Computed values

compound & symmetry & case & expt. & functional & result \\
\hline
layered LiRhO2 & R-3m & - & a = 3.02, c = 14.3 Å (CsCl2I type) & PBEsol & D_calc 6.328 g/cm³; ⟨dNN⟩ 2.078 Å; lattice constant a 3.046 Å; lattice constant c 13.90 Å; mean Li-site bond distance (CN = 6) 2.166 Å \\
ZnSe (zinc selenide) & - & (110) in-plane biaxial strain of +2% & unstrained ZnSe (cubic, F-43m): density 5.264 g/cm³ (single crystal, 300 K) & PBEsol & D_calc 5.238 g/cm³; ⟨dNN⟩ 2.450 Å; minimum first-shell coordination distance d_min of Se 2.450 Å; longest Se–neighbour distance in the first coordination sphere 2.468 Å; ε⊥ (normal to the (110) plane) -1.419 % \\
tetragonal YTiSn & P4/nmm, #129 & - & - & PBEsol & D_calc 6.075 g/cm³; ⟨dNN⟩ 2.941 Å; lattice constant a 4.215 Å; lattice constant c 7.861 Å; mean Sn-site bond distance (CN = 9) 3.000 Å \\
tetragonal TiSiRu2 & P4/mmm, #123 & - & - & PBEsol & D_calc 8.830 g/cm³; ⟨dNN⟩ 2.571 Å; mean separation ⟨d⟩ between titanium and its 8 closest neighbors 2.571 Å; mean separation ⟨d⟩ between silicon and its 8 closest neighbors 2.571 Å \\
cubic barium chloride & Fm-3m, #225 & - & a = 7.311 Å (fluorite); BaCl2 (Pnma): density 3.87 g/cm³ & PBEsol & D_calc 3.636 g/cm³; ⟨dNN⟩ 3.137 Å; lattice constant a 7.246 Å; mean Cl-site bond distance (CN = 4) 3.137 Å \\
cubic Ta (tantalum) & Im-3m, #229 & - & density 16600 kg/m³, or 16.6 g/cm³ (at STP), a = 3.303 Å (body-centered cubic, 293 K) & PBEsol & D_calc 17.04 g/cm³; ⟨dNN⟩ 2.840 Å; lattice constant a 3.279 Å; mean Ta-site bond distance (CN = 8) 2.840 Å \\
Pb4Te3Se & Pm-3m & - & - & PBEsol & D_calc 8.313 g/cm³; ⟨dNN⟩ 3.182 Å; lattice constant a 6.364 Å; mean separation ⟨d⟩ between selenium and its 6 closest neighbors 3.182 Å; mean separation ⟨d⟩ between tellurium and its 6 closest neighbors 3.182 Å \\
rock-salt SrTe & Fm-3m & +0.8% biaxial strain in the (001) plane & unstrained SrTe (rock-salt, Fm-3m): density 4.83 g/cm³ & PBEsol & D_calc 4.871 g/cm³; ⟨dNN⟩ 3.301 Å; minimum first-shell coordination distance d_min of Te 3.301 Å; longest Te–neighbour distance in the first coordination sphere 3.334 Å; ε⊥ (normal to the (001) plane) -0.193 % \\
tetragonal NbSiC2 & P-4m2, #115 & - & - & PBEsol & D_calc 4.926 g/cm³; ⟨dNN⟩ 1.960 Å; lattice constant a 3.193 Å; lattice constant c 4.795 Å; mean Nb-site bond distance (CN = 4) 2.077 Å \\
rock-salt sodium bromide & - & - & density 3.203 g/cm³ (cubic, 298 K), a = 5.96 Å (cubic, single crystal) & PBEsol & D_calc 3.277 g/cm³; ⟨dNN⟩ 2.965 Å; lattice constant a 5.930 Å; mean Na-site bond distance (CN = 6) 2.965 Å \\
hexagonal WVN2 & P-6m2, #187 & - & - & PBEsol & D_calc 11.78 g/cm³; ⟨dNN⟩ 2.104 Å; lattice constant a 2.802 Å; lattice constant c 5.449 Å; mean V-site bond distance (CN = 6) 2.093 Å \\
orthorhombic BAl2P3 & Imm2, #44 & - & - & PBEsol & D_calc 2.541 g/cm³; ⟨dNN⟩ 2.114 Å; lattice constant a 3.586 Å; lattice parameter b 10.94 Å; lattice constant c 5.253 Å; mean B-site bond distance (CN = 4) 2.033 Å \\
hexagonal CsCl (cesium chloride) & P63/mmc, #194 & - & CsCl (cubic, Pm-3m): density 3.99 g/cm³ & PBEsol & D_calc 2.766 g/cm³; ⟨dNN⟩ 3.370 Å; lattice constant a 5.837 Å; lattice constant c 6.851 Å; shortest interatomic distance involving Cs 3.370 Å \\
B2 ScRu & - & - & density 7.4 g/cm³ (B2), a = 3.203 Å (CsCl type) & PBEsol & D_calc 7.631 g/cm³; ⟨dNN⟩ 2.743 Å; lattice constant a 3.167 Å; mean Sc-site bond distance (CN = 8) 2.743 Å \\
CaTl3 & Pm-3m & - & a = 4.8 Å (cP4) & PBEsol & D_calc 10.03 g/cm³; ⟨dNN⟩ 3.369 Å; lattice constant a 4.764 Å; mean Ca-site bond distance (CN = 12) 3.369 Å \\
CsCl-type LuCd & - & - & a = 3.64 Å (CsCl type, 298 K) & PBEsol & D_calc 10.13 g/cm³; ⟨dNN⟩ 3.128 Å; lattice constant a 3.612 Å; mean Cd-site bond distance (CN = 8) 3.128 Å \\
hexagonal TiMoHfC & P63mc, #186 & - & - & PBEsol & D_calc 9.464 g/cm³; ⟨dNN⟩ 2.328 Å; lattice constant a 3.020 Å; lattice constant c 14.85 Å; mean Hf-site bond distance (CN = 12) 3.052 Å \\
Pt (platinum) & - & +1.5% uniaxial strain parallel to [110] & unstrained Pt (cubic, Fm-3m): density 21.4 g/cm³ & PBEsol & D_calc 21.48 g/cm³; ⟨dNN⟩ 2.759 Å; minimum first-shell coordination distance d_min of Pt 2.759 Å; longest Pt–neighbour distance in the first coordination sphere 2.812 Å; mean transverse normal strain -0.592 % \\
zinc-blende ZnS & - & - & density 4.09 g/cm³ (β, 300 K), a = 5.41 Å (cubic (c-ZnS)) & PBEsol & D_calc 4.224 g/cm³; ⟨dNN⟩ 2.317 Å; lattice constant a 5.351 Å; mean S-site bond distance (CN = 4) 2.317 Å \\
cubic RuCu2Al & Fm-3m, #225 & - & - & r2SCAN & D_calc 8.373 g/cm³; ⟨dNN⟩ 2.542 Å; lattice constant a 5.871 Å; mean Ru-site bond distance (CN = 8) 2.542 Å \\
cubic ScAg2Mg & Fm-3m, #225 & - & - & PBEsol & D_calc 6.421 g/cm³; ⟨dNN⟩ 2.882 Å; lattice constant a 6.656 Å; mean Mg-site bond distance (CN = 8) 2.882 Å \\
Zr3HfN4 & Cmmm & - & - & PBEsol & D_calc 9.016 g/cm³; ⟨dNN⟩ 2.256 Å; lattice constant a 6.421 Å; lattice parameter b 9.083 Å; lattice constant c 3.209 Å; mean Hf-site bond distance (CN = 6) 2.243 Å \\
cubic Li8Se3O & Pm-3m, #221 & - & - & PBEsol & D_calc 2.866 g/cm³; ⟨dNN⟩ 2.302 Å; lattice constant a 5.633 Å; mean separation ⟨d⟩ between oxygen and its 8 closest neighbors 2.231 Å; mean separation ⟨d⟩ between selenium and its 8 closest neighbors 2.516 Å \\
TiN (titanium nitride) & - & - & density 5.43 g/cm³ (theoretical (fully dense) value), a = 4.24 Å (rock salt, 300 K) & PBEsol & D_calc 5.532 g/cm³; ⟨dNN⟩ 2.102 Å; lattice constant a 4.204 Å; mean separation ⟨d⟩ between nitrogen and its 6 closest neighbors 2.102 Å \\